compound & symmetry & case & method & mean atomic volume [Å^3/atom] & experiment \\
\hline
rubidium lead triiodide (RbPbI₃) & Cmcm, No. 63 & - & PBEsol & 42.5 & - \\
beta-trimagnesium diarsenide & P3̄m1, No. 164 & biaxially strained by +2% in the (101̄0) plane & PET-MAD-S 1.6+D3(BJ) (machine-learned potential) & 21.2 & unstrained Mg3As2 (Pn-3m): volume 22.70 Å³/atom (diffraction) \\